Hg2Cu2MgSr (P-3m1)
functional: HSE06 hybrid DFT
volume per atom: 22.3 Å³/atom

CuBSSe (Cc)
functional: r2SCAN meta-GGA
electron effective mass m*: 0.43 mₑ

CaBaF2 (R-3m), +1.6% uniaxial strain along [11-20], other dimensions held
functional: DFT (PBEsol)
elastic strain energy: 1.319 meV atom⁻¹
uniaxial tensile stress (negative in compression): 1.011 GPa

Ag2GeTe3 (Cm)
functional: HSE12+SOC
volume per atom: 31.5 Å³/atom

Cu2PbGeCl6 (R-3)
functional: HSE06 hybrid DFT
remark: doubtful: the cell's symmetry or starting geometry may have kept it from a lower structure
density: 3.921 g/cm³
mean nearest-neighbor separation: 2.364 Å
lattice parameter along the a axis: 6.773 Å
unit-cell parameter c: 19.82 Å
average distance from the Cu site to its 6 nearest neighbors: 3.075 Å

AlIr2ZrY (I-4m2), -1.2% uniaxial strain along [001]
functional: r2SCAN meta-GGA
lowest q = 0 optical phonon frequency ν_opt (minus sign if imaginary): 84.83 cm-1

PdIrO2 (R-3m)
functional: vdW-DF-cx
volume per atom: 12.5 Å³/atom

KRbO (F-43m)
functional: LAK
electron effective mass m*: 0.38 mₑ

Sn2Al2Si2O11 (P-1)
functional: SevenNet-0+D3(BJ) (machine-learned potential)
ΔE_f: -2.36 eV/atom

PdCo3N (Pm-3m)
functional: BEEF-vdW
remark: without LO-TO splitting
highest Γ-point phonon frequency: 548 cm-1

Pt3SrSi2 (P6/mmm)
functional: WC
remark: doubtful
DOS within ~0.2 eV of E_F: 0.519 states/eV per atom

RhAuCu4 (F-43m)
functional: PET-MAD-S 1.6 (machine-learned potential)
ΔE_f: 0.05 eV/atom

Na2ScO6Br (R-3)
functional: SOGGA
Debye temperature from elastic constants: 634.2 K

CuSe (Pmmn)
functional: rVV10
volume per atom: 19.1 Å³/atom
measured: CuSe (P63/mmc): volume 19.31 Å³/atom (diffraction)

NaGeSb (R3m)
functional: DFT (PBEsol)
lowest q = 0 optical phonon frequency ν_opt (minus sign if imaginary): 94.28 cm-1

PtSeTe (P-3m1), -2.25% uniaxial strain along [1-100], other dimensions held
functional: r2SCAN meta-GGA
DOS within ~0.2 eV of E_F: 0.358 states/eV per atom

dolomite-type BaB2SnO6, -1.5% biaxial strain in the (0001) plane
functional: DFT (PBEsol)
static dielectric constant: 10.7
measured: unstrained BaB2SnO6 (R-3): static permittivity 8.5 (ceramic, commercial LTCC product)

SnCaCu2SSe3 (Cm)
functional: DFT (PBEsol)
ΔE_f: -0.65 eV/atom

germanium dioxide (Ima2), +1% uniaxial strain along [100]
functional: r2SCAN meta-GGA
remark: doubtful: two programs disagree under PBEsol
lattice parameter along the a axis: 11.00 Å
b-axis length: 8.221 Å
mean nearest-neighbor separation: 1.737 Å
smallest first-neighbour distance of germanium: 1.728 Å
d_max from Ge to its first coordination shell: 1.752 Å

SnGaTlHgBr4 (Cm)
functional: r2SCAN meta-GGA
average distance from the Ga site to its 5 nearest neighbors: 3.009 Å

Mg2SeTe (P4/mmm)
functional: MACE-MPA-0 (machine-learned potential)
elastic constant C44: 32.41 GPa
Poisson's ratio ν_H in the Hill approximation: 0.248
longitudinal wave speed c_L in a polycrystal: 4.539 km s⁻¹
transverse elastic wave velocity in the polycrystal: 2.628 km s⁻¹
Debye temperature from elastic constants: 301.9 K

PtNi5 (P-6m2)
functional: HSEsol
remark: doubtful
volume per atom: 11.9 Å³/atom

WMo5Nb6 (Imm2)
functional: r2SCAN meta-GGA
average distance from Mo to its 8 nearest neighbors: 2.786 Å

Rb2SCl4IBr (I4mm)
functional: DFT (PBEsol)
ΔE_f: -1.03 eV/atom

CdBeSSe (Pmm2)
functional: r2SCAN meta-GGA
density: 4.616 g/cm³
mean nearest-neighbor separation: 2.292 Å
lattice parameter along the a axis: 3.776 Å
b-axis length: 3.856 Å
unit-cell parameter c: 5.744 Å
average distance from the Be site to its 4 nearest neighbors: 2.228 Å

V2ZrTa2N5 (P3m1)
functional: r2SCAN+SOC
ΔE_f: -1.28 eV/atom

Sr4BaO5 (C2/m)
functional: DFT-LDA
remark: doubtful
electron effective mass m*: 0.49 mₑ

Sc3K3Se2STe3 (Cm)
functional: HISS
theoretical energy band gap: 1.98 eV

BaAu (P63/mmc)
functional: HSE06 hybrid DFT
ΔE_f: -0.62 eV/atom

ZnAgSr (Imm2)
functional: r2SCAN meta-GGA
bulk resistivity at room temperature: 25.7 μΩ·cm

W3Ge (Pm-3n)
functional: HSE06 hybrid DFT
volume per atom: 15.2 Å³/atom

NbBaP2O8 (C2/m), +2.25% uniaxial strain along [100]
functional: HSE06 hybrid DFT
elastic strain energy: 1.406 meV atom⁻¹
uniaxial tensile stress (negative in compression): 1.384 GPa